Cl₇InSe (P1, no. 1), P = 4 GPa by HSE06+D3 -> length of lattice vector a 6.091 Å, b 7.897 Å, unit-cell edge length c 9.374 Å, calculated density 3.368 g/cm^3, mean nearest-neighbour distance 2.249 Å, shortest In nearest-neighbour distance 2.293 Å
C18H10F2N2O4 (P-1) by r2SCAN+D3(BJ) -> length of lattice vector a 3.958 Å, b 8.490 Å, unit-cell edge length c 11.19 Å, calculated density 1.664 g/cm^3, mean nearest-neighbour distance 1.173 Å
scheelite-type ScVO4 (I41/a) by r2SCAN meta-GGA -> length of lattice vector a 4.865 Å, unit-cell edge length c 10.63 Å, calculated density 4.221 g/cm^3, mean nearest-neighbour distance 1.809 Å [lab value: ScVO4 (I41/amd): density 3.6 g/cm³]
In₇Pt₄Rh₂Sn (Pm, no. 6), -1.6% [100] uniaxial strain by r2SCAN meta-GGA -> length of lattice vector a 7.104 Å, b 4.229 Å, unit-cell edge length c 9.981 Å, calculated density 10.89 g/cm^3, mean nearest-neighbour distance 2.692 Å, shortest Rh nearest-neighbour distance 2.721 Å
Fe₃In₄ (C2/m, no. 12), P = 12 GPa by DFT (PBEsol) -> length of lattice vector a 10.99 Å, b 4.145 Å, unit-cell edge length c 5.383 Å, calculated density 9.238 g/cm^3, mean nearest-neighbour distance 2.458 Å, shortest In nearest-neighbour distance 2.524 Å
C₃₄H₂₆ (P1̄, no. 2) by rVV10 -> length of lattice vector a 6.311 Å, b 8.040 Å, unit-cell edge length c 11.41 Å, calculated density 1.279 g/cm^3, mean nearest-neighbour distance 1.132 Å, shortest H nearest-neighbour distance 1.089 Å
CN₄Ta₅ (R3̄m, no. 166), P = 1.5 GPa by r2SCAN meta-GGA -> length of lattice vector a 3.124 Å, unit-cell edge length c 38.05 Å, calculated density 15.07 g/cm^3, mean nearest-neighbour distance 2.184 Å, shortest Ta nearest-neighbour distance 2.162 Å, longest Ta–X distance (X = first-shell neighbor) 2.280 Å
CuGa₃Sc₂ (P3m1, no. 156) by r2SCAN meta-GGA -> length of lattice vector a 4.216 Å, unit-cell edge length c 6.696 Å, calculated density 5.841 g/cm^3, mean nearest-neighbour distance 2.597 Å
Pt7Cu (Fm-3m), at 2.5 GPa by r2SCAN meta-GGA -> length of lattice vector a 7.788 Å, calculated density 20.09 g/cm^3, mean nearest-neighbour distance 2.754 Å, shortest Cu nearest-neighbour distance 2.754 Å, longest Cu–X distance (X = first-shell neighbor) 2.754 Å, (V − V0)/V0 -0.930 % [lab value: Pt7Cu (kitagohaite, Ca7Ge type, Fm-3m) at ambient pressure: a = 7.789 Å (powder XRD), density 19.958 g/cm³ (calculated from X-ray cell)]
Sr2TeSeV4O16 (C2/m), +0.5% uniaxial strain along [100] by r2SCAN meta-GGA -> length of lattice vector a 16.90 Å, b 5.714 Å, unit-cell edge length c 8.616 Å, calculated density 3.835 g/cm^3, mean nearest-neighbour distance 1.806 Å, shortest O nearest-neighbour distance 1.646 Å
9R-barium ruthenate, ε_biax = +2% in the (0001) plane by r2SCAN meta-GGA -> length of lattice vector a 5.869 Å, unit-cell edge length c 21.33 Å, calculated density 6.726 g/cm^3, mean nearest-neighbour distance 2.187 Å, shortest Ru nearest-neighbour distance 1.988 Å, longest Ru–X distance (X = first-shell neighbor) 2.008 Å [lab value: unstrained BaRuO3 (9-layer polytype, R-3m): a = 5.748, c = 21.578 Å (synchrotron X-ray powder diffraction)]
PtNiGe2 (Pm), -2.4% biaxial strain in the (100) plane by r2SCAN meta-GGA -> length of lattice vector a 6.181 Å, b 3.495 Å, unit-cell edge length c 10.82 Å, calculated density 11.33 g/cm^3, mean nearest-neighbour distance 2.397 Å, shortest Ge nearest-neighbour distance 2.354 Å
Mo₅NbTi (Fmm2, no. 42), -1% [010] uniaxial strain by r2SCAN meta-GGA -> length of lattice vector a 3.176 Å, b 4.476 Å, unit-cell edge length c 31.59 Å, calculated density 9.180 g/cm^3, mean nearest-neighbour distance 2.722 Å, shortest Ti nearest-neighbour distance 2.735 Å
Sr2Pd3AgBi4 (P-4m2) by r2SCAN meta-GGA -> length of lattice vector a 4.813 Å, unit-cell edge length c 11.30 Å, calculated density 9.127 g/cm^3, mean nearest-neighbour distance 2.930 Å
BiF3 (Fm-3m) by r2SCAN meta-GGA -> length of lattice vector a 5.709 Å, calculated density 9.494 g/cm^3, mean nearest-neighbour distance 2.472 Å [lab value: a = 5.865 Å (D0_3 (BiF3 type)), density 8.3 g/cm³ (cubic, 298 K)]
Co₄Mn₂Pt₃ (C2/m, no. 12), ε_biax = -1.2% in the (001) plane by DFT (PBEsol) -> length of lattice vector a 10.91 Å, b 3.604 Å, unit-cell edge length c 5.970 Å, calculated density 13.84 g/cm^3, mean nearest-neighbour distance 2.507 Å, shortest Pt nearest-neighbour distance 2.566 Å
AgAl₅Cu₂Ni₂ (C2/m, no. 12), ε_biax = -1.2% in the (010) plane by r2SCAN meta-GGA -> length of lattice vector a 11.96 Å, b 4.067 Å, unit-cell edge length c 6.732 Å, calculated density 5.898 g/cm^3, mean nearest-neighbour distance 2.426 Å, shortest Ni nearest-neighbour distance 2.357 Å
CHf₄O (Cmmm, no. 65) by r2SCAN meta-GGA -> length of lattice vector a 7.568 Å, b 7.607 Å, unit-cell edge length c 3.288 Å, calculated density 13.02 g/cm^3, mean nearest-neighbour distance 2.228 Å, shortest Hf nearest-neighbor distance 2.199 Å
Ga₇Pt₂Sc (I4/mmm, no. 139), ε_biax = +2.4% in the (110) plane by r2SCAN meta-GGA -> length of lattice vector a 4.205 Å, unit-cell edge length c 20.01 Å, calculated density 8.677 g/cm^3, mean nearest-neighbour distance 2.621 Å, shortest Pt nearest-neighbour distance 2.525 Å, longest Pt–X distance (X = first-shell neighbor) 2.629 Å
CaCu2TiS4 (I222), at 3 GPa by r2SCAN meta-GGA -> length of lattice vector a 6.081 Å, b 6.566 Å, unit-cell edge length c 7.460 Å, calculated density 3.827 g/cm^3, mean nearest-neighbour distance 2.326 Å
C₈H₄Cl₂N₂ (C2/c, no. 15), P = 2 GPa by r2SCAN+D3(BJ) -> length of lattice vector a 3.600 Å, b 18.40 Å, unit-cell edge length c 10.29 Å, calculated density 1.942 g/cm^3, mean nearest-neighbour distance 1.249 Å, shortest C nearest-neighbour distance 1.080 Å [lab value: C8H4Cl2N2 (C2/c): a = 3.828, b = 18.905, c = 10.887 Å (120 K, X-ray diffraction, on the paper's own axes)]
TaAs2 (C2/m), -2% biaxial strain in the (001) plane by r2SCAN meta-GGA -> length of lattice vector a 9.181 Å, b 3.354 Å, unit-cell edge length c 7.819 Å, calculated density 10.42 g/cm^3, mean nearest-neighbour distance 2.574 Å, shortest Ta nearest-neighbour distance 2.656 Å [lab value: TaAs2 (monoclinic NbAs2-type, C2/m): a = 9.338, b = 3.385, c = 7.757 Å (single crystal, 300 K, single-crystal X-ray diffraction, on the paper's own axes); unstrained TaAs2 (NbAs2 type, C2/m): density 10.34 g/cm³ (X-ray density, X-ray diffraction)]
Pt2Pd3Si4 (P3m1), at 10 GPa by r2SCAN meta-GGA -> length of lattice vector a 3.502 Å, unit-cell edge length c 12.82 Å, calculated density 10.02 g/cm^3, mean nearest-neighbour distance 2.362 Å, shortest Si nearest-neighbour distance 2.306 Å, longest Si–X distance (X = first-shell neighbor) 2.570 Å
AgPt₆Zr (P4/mmm, no. 123) by r2SCAN meta-GGA -> length of lattice vector a 3.999 Å, unit-cell edge length c 7.997 Å, calculated density 17.78 g/cm^3, mean nearest-neighbour distance 2.819 Å, shortest Pt nearest-neighbour distance 2.815 Å, longest Pt–X distance (X = first-shell neighbor) 2.840 Å
AlGeO₅Y (Pbam, no. 55), ε_biax = +3% in the (010) plane by r2SCAN meta-GGA -> length of lattice vector a 7.464 Å, b 8.170 Å, unit-cell edge length c 5.783 Å, calculated density 5.058 g/cm^3, mean nearest-neighbour distance 1.903 Å, shortest Y nearest-neighbour distance 2.234 Å
LaYSbBi (R3m) by r2SCAN meta-GGA -> length of lattice vector a 4.556 Å, unit-cell edge length c 22.27 Å, calculated density 6.949 g/cm^3, mean nearest-neighbour distance 3.183 Å, shortest Bi nearest-neighbour distance 3.184 Å, longest Bi–X distance (X = first-shell neighbor) 3.297 Å
O3-cobalt dioxide by r2SCAN+D3(BJ) -> length of lattice vector a 2.781 Å, unit-cell edge length c 13.11 Å, calculated density 5.159 g/cm^3, mean nearest-neighbour distance 1.856 Å
AsS₃Sb₃ (R3̄m, no. 166), ε_biax = +1.5% in the (0001) plane by r2SCAN+D3(BJ) -> length of lattice vector a 3.977 Å, unit-cell edge length c 77.24 Å, calculated density 5.051 g/cm^3, mean nearest-neighbour distance 2.714 Å, shortest Sb nearest-neighbour distance 2.670 Å, longest Sb–X distance (X = first-shell neighbor) 2.902 Å
CoRu₂Sb (Fm3̄m, no. 225), ε_biax = +1% in the (111) plane by DFT (PBEsol) -> length of lattice vector a 6.125 Å, calculated density 11.07 g/cm^3, mean nearest-neighbour distance 2.617 Å, shortest Ru nearest-neighbour distance 2.613 Å, longest Ru–X distance (X = first-shell neighbor) 2.665 Å, εzz (z normal to the (111) plane) -0.812 %
Zr2TiWN4 (C2/m), -0.5% biaxial strain in the (100) plane by r2SCAN meta-GGA -> length of lattice vector a 10.25 Å, b 3.119 Å, unit-cell edge length c 5.532 Å, calculated density 9.008 g/cm^3, mean nearest-neighbour distance 2.161 Å, shortest Zr nearest-neighbour distance 2.227 Å
BaBi₄Cu₂ (Cmmm, no. 65), ε_biax = +0.8% in the (010) plane by r2SCAN+D3(BJ) -> length of lattice vector a 4.655 Å, b 18.09 Å, unit-cell edge length c 4.686 Å, calculated density 9.262 g/cm^3, mean nearest-neighbour distance 2.857 Å, shortest Cu nearest-neighbour distance 2.548 Å
Al₄As₃CdSbSe (Pm, no. 6), ε_biax = +0.75% in the (100) plane by HSE06 hybrid DFT -> length of lattice vector a 7.119 Å, b 4.158 Å, unit-cell edge length c 17.31 Å, calculated density 4.226 g/cm^3, mean nearest-neighbour distance 2.493 Å, shortest Cd nearest-neighbour distance 2.612 Å